Calculated properties

formula; space group; system; method; result; measured
tetrataenite (NiFe); -; uniaxial [100] strain of +1.5%; PBEsol; "unit cell dimension c 3.506 Å; mass per unit volume 8.774 g cm⁻³; mean NN distance 2.470 Å; minimum distance from Ni to its nearest neighbors 2.470 Å; longest Ni bond length in the first coordination shell 2.504 Å"; "unstrained NiFe (tetrataenite, P4/mmm): density = 8.275 g/cm³ (calculated from cell); unstrained NiFe (tetrataenite, tetraauricupride type, P4/mmm): a = 2.533, c = 3.582 Å (primitive tetragonal cell, Z=1)"
Sr3HfTiO7; I4mm; -2.4% uniaxial strain along [100]; PBEsol; "unit cell dimension c 20.58 Å; mass per unit volume 6.172 g cm⁻³; mean NN distance 2.116 Å; minimum distance from Ti to its nearest neighbors 1.940 Å; longest Ti bond length in the first coordination shell 2.010 Å; mean transverse strain ε_trans 0.507 %"; -
PZT 50/50; I4mm; uniaxial [100] strain of -1%; PBE; "unit cell dimension c 8.887 Å; mass per unit volume 7.596 g cm⁻³; mean NN distance 2.041 Å; minimum distance from Ti to its nearest neighbors 1.784 Å; longest Ti bond length in the first coordination shell 1.984 Å; mean transverse strain ε_trans 1.111 %"; -
HfZrGe2O8; I-4; -0.5% uniaxial strain along [110]; PBE; "unit cell dimension c 10.66 Å; mass per unit volume 7.066 g cm⁻³; mean NN distance 1.851 Å; minimum distance from Zr to its nearest neighbors 2.143 Å; longest Zr bond length in the first coordination shell 2.294 Å; mean transverse strain ε_trans 0.167 %"; -
matlockite-type BaFI; P4/nmm; +1.6% uniaxial strain along [100]; PBEsol; "unit cell dimension c 7.795 Å; mass per unit volume 5.632 g cm⁻³; mean NN distance 2.954 Å; minimum distance from Ba to its nearest neighbors 2.650 Å; longest Ba bond length in the first coordination shell 2.686 Å; mean transverse strain ε_trans -0.621 %"; "BaFI (P4/nmm): density = 5.45 g/cm³ (Eu-doped); unstrained BaFI (P4/nmm): c = 7.962 Å"
Ru7Rh2Pt5; P3m1; +0.8% biaxial strain in the (10-10) plane; PBEsol; "unit cell dimension c 30.98 Å; mass per unit volume 15.85 g cm⁻³; mean NN distance 2.631 Å; minimum distance from Pt to its nearest neighbors 2.706 Å; longest Pt bond length in the first coordination shell 2.887 Å; strain along the (10-10) plane normal -0.621 %"; -
Cu2ZnHfS4 (copper zinc hafnium sulfide); I-4; uniaxial [110] strain of +2%; PBEsol; "unit cell dimension c 10.68 Å; mass per unit volume 5.362 g cm⁻³; mean NN distance 2.305 Å; minimum distance from Cu to its nearest neighbors 2.286 Å; longest Cu bond length in the first coordination shell 2.290 Å; mean transverse strain ε_trans -0.758 %"; -
infinite-layer CaFeO2; P4/mmm; -; PBEsol; "unit cell dimension c 3.155 Å; mass per unit volume 4.693 g cm⁻³; mean NN distance 2.037 Å"; a = 3.891, c = 3.354 Å (diffraction)